Calculated properties

Al substituting for Cd (site 3 of 3) in Th8Cd3Cu (P422) (1 in 6) was studied in DFT-r2SCAN, where its ΔE$_{sub}$ equals -0.58 eV.

Within SevenNet-0 (machine-learned potential), tetragonal ordered Hf$_{0.5}$Zr$_{0.5}$N (P4/mmm) is found to have a ΔH$_{f}$ of -1.75 eV/atom.

monoclinic ordered Sn$_{0.5}$Ge$_{0.5}$Sb$_{2}$Se$_{4}$ (Cm) was studied in PBE+D3(BJ), where its a equals 25.98 Å, its cell length b equals 4.025 Å, its length of lattice vector c equals 6.973 Å, its mass per unit volume equals 5.992 g/cm3, its mean NN distance equals 2.780 Å and its angle β between the conventional lattice vectors a and c equals 95.12 °.

The (001) surface of Pd2TeS3 (P21) (18.6 Å film) was studied in DFT-PBE (remark: doubtful: the cells may differ in a second way, such as a distortion that only some of them made, so their differences needn't come from the stated change), where its electronic DOS in a window of about ±0.2 eV centered on the Fermi energy equals 0.359 states/eV per atom.

Within DFT-r2SCAN, rhombohedral TiTa$_{3}$NbC$_{5}$ (R3m) is found to have an electronic DOS in a window of about ±0.4 eV centered on the Fermi energy of 0.294 states/eV per atom.

The (11$\bar{2}$0) surface of rhombohedral GaAlO$_{3}$ (R3c) (t$_{film}$ = 9.9 Å) was studied in PBE+D3, where its calculated band gap E$_{g}$ equals 2.10 eV. Experimentally, GaAlO3 (alloy, R-3c) has a band gap of 6.45 eV (film, XPS energy-loss onset).

Within optB88-vdW, triclinic NaAgP$_{4}$Bi$_{2}$Se$_{12}$ (P1) (remark: doubtful: it includes the strain energy of another functional's geometry) is found to have a ΔH$_{f}$ of -0.23 eV/atom.

The (010) surface of Pb2O3 (P21/c) (8.6 Å film) was studied in DFT-r2SCAN, where its electron affinity (EA) equals 4.33 eV.

The (11$\bar{2}$0) surface of hexagonal CoAg (P$\bar{6}$m2) (t$_{film}$ = 5.3 Å) was studied in DFT-r2SCAN, where its net magnetization equals 0.95 μ_B/atom.

Within DFT-PBE, rhombohedral ordered Ga$_{0.5}$Al$_{0.5}$As$_{0.5}$Sb$_{0.5}$ (R3m) is found to have an a of 4.223 Å and a length of lattice vector c of 20.75 Å.

A free-standing 2D crystal of monoclinic ordered Hf$_{0.5}$Ti$_{0.5}$SSe (P2/m) (N = 2 layers) was studied in PBE+D3(BJ), where its electronic DOS in a window of about ±0.2 eV centered on the Fermi energy equals 0.118 states/eV per atom.

Within DFT (LDA), the (100) surface of tetragonal SrN$_{2}$ (I4/mmm) (t$_{film}$ = 13.5 Å) is found to have an electronic DOS in a window of about ±0.2 eV centered on the Fermi energy of 0.550 states/eV per atom.

The (100) surface of TaNbN2 (Imm2) (10.1 Å film) was studied in DFT (LDA) (remark: doubtful: it includes the strain energy of another functional's geometry), where its γ$_{surf}$ equals 3.99 J/m2.

Within MACE-MPA-0+D3(BJ) (machine-learned potential), rhombohedral CdTl$_{2}$In$_{2}$As$_{4}$Se (R3m) is found to have a ΔH$_{f}$ of -0.11 eV/atom.

Within r2SCAN+D3(BJ), a sheet of AlSe (C2/m) (2 layers) is found to have a cleavage energy of 0.24 J/m2.

Within WC, the (001) surface of rock-salt ZnO (Fm-3m) (10.7 Å film) is found to have an ionization potential (IP) of 5.17 eV. In the lab, ZnO (P63mc) shows an ionisation energy of 7.4 eV.

monoclinic Na$_{3}$BN$_{2}$ (P2$_{1}$/c) was studied in DFT-PBE, where its a equals 5.733 Å, its cell length b equals 7.999 Å and its length of lattice vector c equals 7.913 Å. As measured, it has a = 5.724, b = 7.944, c = 7.893 Å (X-ray powder diffraction, on the paper's own axes).

Within DFT-PBEsol, PtPd5Si3 (Amm2) is found to have a V/N of 14.0 A^3/atom.

Within DFT-PBE, monoclinic Na$_{6}$BiSbO$_{8}$ (P2) is found to have a ΔH$_{f}$ of -1.53 eV/atom.

The (100) surface of Ta2Se (P4/nmm) (5.0 Å film) was studied in DFT-r2SCAN (remark: doubtful: it includes the strain energy of another functional's geometry), where its γ$_{surf}$ equals 1.90 J/m2.

Within RPBE, a neutral vacant sulfur site (Va$_{\mathrm{S}}$) in trigonal Pb$_{3}$S$_{2}$Se (P$\bar{3}$m1) (24-atom supercell, elemental reference states) (remark: doubtful: it includes the strain energy of another functional's geometry) is found to have an E$_{f}$ of 1.61 eV.

The (111) surface of fcc Ti (t$_{film}$ = 14.2 Å) was studied in DFT-PBE, where its WF equals 4.48 eV. As measured, Ti (P63/mmc) has a work function of 4.3 eV (typical literature value).

Fe5Pt3Ni4 (Pm) was studied in DFT-r2SCAN, where its electronic DOS in a window of about ±0.4 eV centered on the Fermi energy equals 0.692 states/eV per atom, its spin polarisation near the Fermi level equals -57.37 % and its highest spin moment of any atom equals 3.143 μ_B.

Ba2ZrHfO6 (P4/mmm) was studied in DFT-PBE, where its calculated band gap E$_{g}$ equals 3.23 eV.

Within DFT-PBEsol, the (11$\bar{2}$0) surface of rhombohedral CSi$_{3}$ (R3m) (t$_{film}$ = 4.9 Å) is found to have an electronic DOS in a window of about ±0.2 eV centered on the Fermi energy of 0.360 states/eV per atom.

Within DFT-r2SCAN, a carbon-for-nitrogen substitution (C$_{\mathrm{N}}$) (next to 1 Nb and 1 Ta) in monoclinic ordered Ta$_{0.75}$Nb$_{0.25}$NO (Cm) (25% C-doped) is found to have an a of 13.23 Å, a cell length b of 3.868 Å, a length of lattice vector c of 6.774 Å, an avg. dopant–NN distance (2 neighbors) of 2.004 Å and a relative change in mean atomic volume of 1.911 %.

Within DFT (LDA), monoclinic ordered Ta$_{0.5}$Nb$_{0.5}$WAs$_{4}$ (Cm) is found to have an electronic DOS in a window of about ±0.4 eV centered on the Fermi energy of 0.346 states/eV per atom.

Within PBE+D3(BJ), a sheet of CdZnCl4 (C2/m) (1 layer) is found to have a mean NN distance of 2.511 Å, a vertical distance between the top and bottom atoms of 2.883 Å, an a of 3.680 Å and a cell length b of 6.432 Å.

monoclinic In$_{2}$GaAl$_{3}$N$_{6}$ (Cm) was studied in HSE06@PBE, where its calculated largest gap near E$_{F}$ equals 2.773 eV and its calculated HOMO-LUMO energy gap ΔE$_{HL}$ equals 2.773 eV.

An arsenic-for-tin substitution (As$_{\mathrm{Sn}}$) in tetragonal ordered Sn$_{0.25}$Si$_{0.75}$ (P$\bar{4}$m2) (1/8 substitution) was studied in DFT-PBE (remark: doubtful), where its ΔE$_{sub}$ equals 0.17 eV.

triclinic HfZr$_{6}$C$_{2}$N$_{5}$ (P1) was studied in DFT-PBE, where its electronic DOS in a window of about ±0.4 eV centered on the Fermi energy equals 0.289 states/eV per atom.

The (100) surface of tetragonal TiNbO$_{4}$ (I$\bar{4}$m2) (t$_{film}$ = 7.8 Å) was studied in DFT-r2SCAN, where its γ$_{surf}$ equals 0.81 J/m2.